compound & space group & system & method & remark & result & measured \\
\hline
process e⁻ + BF(OH)2 → BF(OH)⁻ + OH (DEA, gas phase) & - & - & B2GP-PLYP-D3(BJ)//ωB97X-D3(BJ) & not checked against measurements & thermodynamic energy threshold E_thr at 0 K 5.62 eV & - \\
Al4 cluster on Ru(0001) & - & lowest form found, unreacted with the surface & RPBE & the same calculation in r2SCAN+rVV10 missed its lab check; a larger cell may hold a lower, longer shape & binding energy per atom relative to isolated adatoms (positive = bound) 0.16 eV; E_detach (one atom to an isolated adatom) 0.15 eV; ΔE per atom relative to bulk metal -0.74 eV; mean adsorption energy per atom relative to free atoms (positive = exothermic) 3.90 eV; reaction energy for dissociation into adsorbed fragments of 2 and 2 atoms 0.62 eV & - \\
Si dangling bond (backed by three N) with added Br near the interface of SiO2 on Si3N4 & - & 2.0 Å into the amorphous Si3N4 from interface 1 & r2SCAN meta-GGA & one site in one model; the site was built around H, so may be tight; a lower structure may be missing; not checked against measurements & passivation reaction energy referenced to Br2 molecules, with the Fermi level at mid-gap of amorphous Si3N4 (negative = exothermic) -2.62 eV; reaction energy for passivating the defect with HBr and liberating 1/2 H2, Fermi level at the middle of the amorphous Si3N4 band gap (exothermic negative) -2.08 eV & - \\
SiO2(101) surface (α-cristobalite) bearing 4.9 OH/nm² as single silanols & - & reaction Hf-O-H* + Zr(NMe2)4 → Hf-O-Zr(NMe2)3* + HNMe2 (next cycle's ligand exchange; following O-H* + HfCl4 → O-HfCl3* + HCl and then O-HfCl3* + H2O → O-HfCl2(OH)* + HCl and then O-HfCl2(OH)* + H2O → O-HfCl(OH)2* + HCl and then O-HfCl(OH)2* + H2O → O-Hf(OH)3* + HCl; the grafted Hf is bonded to one O and one OH of the surface), 1.63 nm² cell & r²SCAN+rVV10 & - & transition-state interatomic distance of the H–N bond made in the reaction 1.49 Å; transition-state interatomic distance of the Zr–O bond made in the reaction 2.32 Å; TS bond length of the O–H bond that is cleaved 1.08 Å; TS bond length of the Zr–N bond that is cleaved 2.20 Å; lower bound on the imaginary frequency of the transition state 284 cm-1 & - \\
N on O's site near the interface of amorphous Al2O3 on bixbyite In2O3(001) & - & 7.2 Å into the bixbyite In2O3 from interface 1 & r2SCAN meta-GGA & one site in one model; the same calculation in HSE06 missed its lab check & +2/0 transition level above the VBM of bixbyite In2O3 0.73 eV; 0/-1 transition level above the VBM of bixbyite In2O3 1.29 eV & - \\
gaseous Rh2(C11H19N2)4 in the saturated vapor over solid Rh2(C11H19N2)4 (C11H19N2 has SMILES CC(C)(C)c1cc(C(C)(C)C)[n-]n1) & - & molecular crystal, space group C2/c, 2 formula units per primitive cell & PBE0-D4//rev-vdW-DF2 & the same calculation in rev-vdW-DF2 missed its lab check on differences between like compounds; melting and decomposition are ignored; this method overstates metal-organics' vapor pressures, on average over tenfold & amount fraction at the temperature at which the equilibrium vapour pressure is 1 Torr 1 & - \\
single S-for-Ni substitution (site depth 0.7 Å) in Ni-terminated δ-Ni2Si(100) & - & axes b < a < c, S relaxes off the site & r²SCAN+rVV10 on rescaled rev-vdW-DF2 geometries & the same calculation in rev-vdW-DF2 missed its lab check on pure metals; run without spin, though it may be magnetic; metastable, as the impurity lies lower away from the site & E_segr from a like site at 3.8 Å depth to this site (negative if exothermic) -1.99 eV & - \\
bulk rock-salt ZrN & - & stress-free & r²SCAN+rVV10 & not checked against measurements & lattice constant a 4.577 Å & - \\
Ga1 In1 O4 Zn1 & P2/m, monoclinic & aluminum-vacancy pair (AlZn–VZn), Ga and Zn ordered in rows, charge 0, spin 1/2, about C1 symmetry, nucleus: O with 2 Ga at 1.87 to 2.17 Å and 2 Zn at 2.04 Å, 2.49 Å from the atom with the most spin & DD-PBE0 on HSE06 geometries & this charge is never the stable one & isotropic ¹⁷O HFCC -15.7 MHz; anisotropic ¹⁷O hyperfine coupling constant b (A∥ = a + 2b) -17.2 MHz; oxygen-17 quadrupole coupling constant (QCC) -3.23 MHz; atomic spin population (Voronoi partitioning) 0.096 electrons & - \\
the Σ3 (110)/(114)[1-10] asymmetric tilt grain boundary in rock-salt TaC & - & - & r2SCAN meta-GGA & not checked against measurements; the cut leaves faces that lie above the crystal's plain ones & separation energy 4.91 J/m^2 & - \\
Rh & Fm-3m, cubic & (111) surface, unreconstructed & LDA on rescaled PBEsol geometries & not checked against measurements & workfunction 5.54 eV & work function = 5.4 eV (fcc, (111) face) \\
am-Al2O3 with a surface F concentration of 7.2 at./nm² & - & surface Al atom (bonded to F and 4 O, and to O of the adsorbate; 1.7 Å below the adsorbate-free surface's top heavy atom) beside intact adsorbed H2O, coverage 0.90 per nm² & PBEsol ΔSCF on r²SCAN+rVV10 geometries & its lab check passed, but had no case like this; one small patch, and a learned potential made the glass; the surface is metastable, as it has a lower form; a bond of the surface opens & ΔBE(Al 2p3/2) vs. the substrate peak 0.68 eV & - \\
a-In–Ga–Zn–O with cation ratio In:Ga:Zn = 3:2:1 & - & Zn atom (bonded to 4 O; 3.81 Å from the defect) at an O vacancy holding two H (charge 0; as two H on metals; the missing O was bonded to 2 In and 1 Zn; nearest metals In at 2.0 Å, Zn at 2.3 Å, In at 2.4 Å, Ga at 2.8 Å and Ga at 3.4 Å) & r2SCAN meta-GGA & such values missed their lab check; a learned potential made the glass & ⁶⁷Zn quadrupole coupling constant (C_Q) 33.4 MHz; asymmetry parameter η of the electric field gradient tensor 0.48 & - \\
otherwise hydrogen-terminated Si(001) 2x1 surface & - & reaction SbH3(g) → SbH2* + H* (dissociative adsorption; SbH2 goes to the Ge atom and H to the Si atom) at the two atoms of one dimer (bare Si and bare Ge), 2.36 nm² cell & transition-state theory on r²SCAN+rVV10 & this method missed its lab check on barriers & log10 of the gas-surface reaction rate in s⁻¹ per free site at a reactant gas pressure of 1 Torr and 600 °C 4.3; log10 of the gas-surface reaction rate in s⁻¹ per free site at a reactant gas pressure of 1 Torr and 800 °C 3.9; log10 of the gas-surface reaction rate in s⁻¹ per free site at a reactant gas pressure of 1 Torr and 1000 °C 3.7; log10(k/s⁻¹) from the adsorbed state at 400 °C 9.8; log10(k/s⁻¹) from the adsorbed state at 600 °C 10.3; log10(k/s⁻¹) from the adsorbed state at 800 °C 10.6 & - \\
the gas-phase reaction Ti(OEt)4 → Ti(OH)(OEt)3 + C2H4 & - & - & transition-state theory on CCSD(T)//PBE0-D3(BJ) & not checked against measurements & log10 of the high-pressure-limit rate constant in s⁻¹ at 200 °C -16.2; log10 of the high-pressure-limit rate constant in s⁻¹ at 300 °C -11.0; log10 of the high-pressure-limit rate constant in s⁻¹ at 400 °C -7.3 & - \\
bare Cu(111) & - & inhibitor layer of methanethiol (bound by MeSH → CH3S* + ½ H2), 1.48 nm² cell, 0.7 molecules per nm² & r²SCAN+rVV10 & - & van der Waals footprint of the molecules as a fraction of the surface area 0.12; D_max of the openings in the layer 10.4 Å; mean h_top of the molecules, measured from the surface 3.9 Å & - \\